| Compound | Symmetry | Method | Superconducting temperature by anisotropic Eliashberg theory [K] | observed |
|---|---|---|---|---|
| CoNi3P8 | R-3 | anisotropic Eliashberg theory in PBEsol | 1.0 | - |
| Li2RuSi3 | P6_3/mmc | anisotropic Eliashberg theory in PBEsol | 16.6 | - |
| B2BeSc | Cmcm | anisotropic Eliashberg theory in PBEsol | 0.0 | - |
| AlLa3 | Pm-3m | anisotropic Eliashberg theory in PBEsol | 10.5 | superconducting temperature = 6.06 K (roughly, by heat capacity, on a single crystal) |
| Zr7TaN8 | Fm-3m | anisotropic Eliashberg theory in PBEsol | 11.6 | - |
| C2Mo2Ti | R-3m | anisotropic Eliashberg theory in PBEsol | 8.7 | - |
| C2MoTi | I4_1/amd | anisotropic Eliashberg theory in PBEsol | 19.9 | - |
| HfMo5Nb6 | P3m1 | anisotropic Eliashberg theory in PBEsol | 1.4 | - |
| AuSbTe | P3m1 | anisotropic Eliashberg theory in PBEsol | 2.2 | - |
| ordered Na0.5Li0.5C6 | Immm | anisotropic Eliashberg theory in PBEsol | 1.0 | - |
| Mo3Si3Tc2 | I4/m | anisotropic Eliashberg theory in PBEsol | 15.3 | - |
| LaSi2 | P6/mmm | anisotropic Eliashberg theory in PBEsol | 10.5 | LaSi2 (I41/amd): superconducting temperature = 2.3 K (from the heat capacity) |
| Pt15Sn3Ti2 | R-3m | anisotropic Eliashberg theory in PBEsol | 0.0 | - |
| InNb6Si | F4_132 | anisotropic Eliashberg theory in PBEsol | 24.4 | - |
| ThTl3 | Pm-3m | anisotropic Eliashberg theory in PBEsol | 0.2 | superconducting temperature = 0.87 K |
| Pd5Sb5Zr4 | I-4 | anisotropic Eliashberg theory in PBEsol | 0.0 | - |